Calculated properties

Sc4CAs2 [I4/mmm], on the lattice of Sc4CSb2; OFR2; calculated band gap: 0.00 eV
CaWF₆ [Fm-3m]; PBEsol+SOC; calculated band gap: 0.00 eV
Na₂UBr₆ [Fm-3m]; GGA-PBEsol (remark: doubtful); density of states within about 0.2 eV of the Fermi level: 1.102 states/eV per atom; spin polarisation near the Fermi level: 100 %
BiZnPTe [R-3m], +1% biaxial strain in the (0001) plane; TPSSh; calculated band gap: 0.89 eV
MgGeO₃ [P2₁/m]; r²SCAN (remark: doubtful: it includes the strain energy of another functional's geometry); formation energy: -2.34 eV per atom [experimental value: MgGeO3 (phase not stated): formation enthalpy -1208.3 kJ/mol (298 K)]
Fe7Al [I4/mmm]; PBEsol+DMFT; largest lasting moment of a d shell in the paramagnet: 2.210 μB; largest instantaneous moment of a d shell: 2.541 μB
ordered Al₃Te₃.₅Se₀.₅ [Pm], at 2 GPa; rev-vdW-DF2; volume: 25.1 Å³ per atom
TaWV₂S₈ [P3m1]; rVV10; bulk modulus: 54 GPa
In₂Al₃NSb₄ [R3m]; GGA-PBEsol; volume: 27.2 Å³ per atom
Cd₂OSe [P4/nmm]; SevenNet-l3i5 (machine-learned potential); volume: 19.7 Å³ per atom
Ca₃TaO₆ [C2/m], +4.5% biaxial strain in the (100) plane; r²SCAN; lattice constant a: 9.868 Å; lattice constant b: 6.086 Å; lattice constant c: 5.967 Å; density: 4.596 g/cm³; mean distance to the nearest neighbour: 2.106 Å; shortest distance from Ca to its first shell of neighbours: 2.316 Å
Ba₄SrCdN₂Bi₂ [Cmmm]; r²SCAN; bulk modulus: 43 GPa
Ta₄VC₄ [I4/m]; MACE-MPA-0 (machine-learned potential); elastic constant C44: 136.7 GPa; Poisson's ratio (Hill average): 0.251; longitudinal speed of sound in a polycrystal: 5.978 km/s; transverse speed of sound in a polycrystal: 3.449 km/s; elastic Debye temperature: 500.8 K
Pb5S2Se2Te [C2/m]; PET-OMat-S (machine-learned potential); formation energy: -0.51 eV per atom
Ca₄PtAg [C2/c]; r²SCAN; formation energy: -0.50 eV per atom
BaCa3Mg4P4H4 [I4mm]; r²SCAN; bulk modulus: 46 GPa
Cd₄MnPd₅ [P4/mmm]; r²SCAN (remark: not the ground state); bulk modulus: 130 GPa
rock salt LiCl; HSE06@PBE; calculated smallest direct gap: 7.880 eV [experimental value: band gap 9.5 eV (rock-salt, approximate)]
Ga₄N₂PAs [P3m1], P3m1 order with 30% unlike pairs; GAM (remark: doubtful: it includes the strain energy of another functional's geometry); formation energy: 0.02 eV per atom
Ti₂Cu₃ [P4/nmm], +3.6% biaxial strain in the (001) plane; MACE-MPA-0 (machine-learned potential); energy relative to the unstrained cell: 21.14 meV/atom; mean in-plane stress, positive in tension: 6.758 GPa
inverse Heusler Fe₂CoGe, +2% biaxial strain in the (110) plane, other dimensions held; MS-B86bl; net magnetic moment: 1.27 μB per atom [experimental value: unstrained Fe2CoGe (F-43m): saturation moment per atom 1.35 μB (polycrystal, 5 K, SQUID magnetometry at 5 T)]
rock salt CdS [Fm-3m], +1.2% biaxial strain in the (111) plane; HSE; calculated smallest direct gap: 2.520 eV; energy relative to the unstrained cell: 2.133 meV/atom; mean in-plane stress, positive in tension: 1.589 GPa [experimental value: unstrained CdS (P63mc): band gap 2.42 eV (bulk)]
SrNiCl₆ [R-3]; M06-SX; calculated band gap: 2.34 eV
Ti3Pd4 [I4/mmm]; GAM; density of states within about 0.2 eV of the Fermi level: 0.948 states/eV per atom